rev-vdW-DF2 gives Ga2TeSe [R3m] (-1.2% biaxial strain in the (0001) plane) (remark: without LO-TO splitting) a top zone-centre optical mode of 286 cm-1.

PET-OMat-S (machine-learned potential) predicts that TiRu2NbO8 [Cmmm] (remark: without LO-TO splitting) has a top zone-centre optical mode of 704 cm-1.

PET-OMat-S (machine-learned potential) predicts that Ni$_2$RuGe [Fm$\bar{3}$m, no. 225] (remark: without LO-TO splitting) has a top zone-centre optical mode of 197 cm-1.

SevenNet-l3i5 (machine-learned potential) predicts that Zr$_4$TiO$_{10}$ [R$\bar{3}$m, no. 166] (remark: without LO-TO splitting) has a top zone-centre optical mode of 642 cm-1.

SevenNet-l3i5 (machine-learned potential) gives NaScZr2O6 [Pmm2] (remark: without LO-TO splitting) a top zone-centre optical mode of 760 cm-1.

PET-OMAD-S (machine-learned potential) gives CuPt-type InGaP$_2$ ((0001)-plane biaxial strain: -2%) (remark: without LO-TO splitting) a top zone-centre optical mode of 354 cm-1. In the lab, unstrained InGaP2 (alloy, F-43m) shows a highest zone-centre phonon of 372 cm⁻¹ (infrared transmission).

DFT-r2SCAN gives fluorite-type lutetium dihydride [Fm$\bar{3}$m, no. 225] (remark: without LO-TO splitting) a top zone-centre optical mode of 1225 cm-1. Experimentally, it has a highest zone-centre phonon of 1200 cm⁻¹ (powder, Raman spectroscopy).

PET-OMat-S (machine-learned potential) gives InGa$_3$Al$_2$N$_6$ [Cm, no. 8] (remark: without LO-TO splitting) a top zone-centre optical mode of 722 cm-1.

PBE+D3(BJ) gives alpha-calcium fluoride (uniaxially strained by +0.75% along [110]) (remark: without LO-TO splitting) a top zone-centre optical mode of 320 cm-1. Measurements on unstrained CaF2 (fluorite, Fm-3m) find a highest zone-centre phonon of 320 cm⁻¹ (Raman spectroscopy).

PET-OMat-S (machine-learned potential) gives TaNbN$_2$ [Imm2, no. 44] (remark: without LO-TO splitting) a top zone-centre optical mode of 573 cm-1.

DFT-r2SCAN gives hafnium titanate [Pmc2$_1$, no. 26] ((100)-plane biaxial strain: -0.75%) (remark: without LO-TO splitting) a top zone-centre optical mode of 986 cm-1.

DFT-PBEsol predicts that NbAlCoNi [Pmmm, no. 47] (remark: without LO-TO splitting) has a top zone-centre optical mode of 317 cm-1.

PET-MAD-S 1.6 (machine-learned potential) predicts that tungsten mononitride [P6$_3$mc, no. 186] (remark: without LO-TO splitting) has a top zone-centre optical mode of 707 cm-1.

vdW-DF-C09 gives Ge$_3$C [P3m1, no. 156] (remark: without LO-TO splitting) a top zone-centre optical mode of 602 cm-1.

DFT (LDA) gives NbMoN$_2$ [P$\bar{3}$m1, no. 164] (remark: without LO-TO splitting) a top zone-centre optical mode of 627 cm-1.

DFT-PBEsol predicts that Cu$_2$InGaO$_4$ [P$\bar{3}$m1, no. 164] (uniaxial ε_[1$\bar{1}$00] = +2.4%, ε$_⊥$ = 0) (remark: without LO-TO splitting) has a top zone-centre optical mode of 707 cm-1.

MACE-MPA-0 (machine-learned potential) predicts that HgMnSeTe [P3m1, no. 156] (remark: without LO-TO splitting) has a top zone-centre optical mode of 168 cm-1.

DFT-PBEsol predicts that CoRu [P63/mmc] (remark: without LO-TO splitting) has a top zone-centre optical mode of 258 cm-1.

DFT (LDA) gives Ti4CN3 [Pmmm] (remark: without LO-TO splitting) a top zone-centre optical mode of 669 cm-1.

PBE+D3(BJ) predicts that MgHgI$_4$ [P$\bar{4}$m2, no. 115] ((001)-plane biaxial strain: +0.75%) (remark: without LO-TO splitting) has a top zone-centre optical mode of 295 cm-1.

PBE+D3(BJ) gives InGaSeTe [P$\bar{3}$m1, no. 164] ((0001)-plane biaxial strain: -1%) (remark: without LO-TO splitting) a top zone-centre optical mode of 251 cm-1.

DFT-PBEsol predicts that α-LiFeO2-type lithium indium oxide (+3% (001) biaxial strain, out-of-plane dimension fixed) (remark: without LO-TO splitting) has a top zone-centre optical mode of 487 cm-1.

DFT-PBEsol predicts that zinc-blende gallium antimonide (at the lattice parameters of GaBi) (remark: without LO-TO splitting) has a top zone-centre optical mode of 191 cm-1. In the lab, unstrained GaSb (zinc blende, F-43m) shows a highest zone-centre phonon of 225.6 cm⁻¹ (Raman scattering).

EAM (force field) predicts that Co$_2$PdPt [P2$_1$/m, no. 11] (remark: without LO-TO splitting) has a top zone-centre optical mode of 260 cm-1.